{"formula": "gray tin (Sn)", "xc": "r2SCAN", "remark": "without LO-TO splitting", "highest zone-center phonon [cm⁻¹]": 189, "experimental value": "Sn (diamond cubic (alpha-Sn), Fd-3m): highest zone-centre phonon = 198 cm⁻¹ (film, 300 K, Raman spectroscopy)"}
{"formula": "Ba1 O6 Sb1 Ta1", "sg": "P3̄1c", "xc": "r2SCAN", "highest phonon frequency [cm-1]": 742, "mean phonon frequency [cm-1]": 355, "Debye temperature of the mean phonon frequency [K]": 680, "widest phonon gap [cm-1]": 97, "zero point energy [meV/atom]": 65.9, "isochoric specific heat at 298 K [J/(g K)]": 0.318}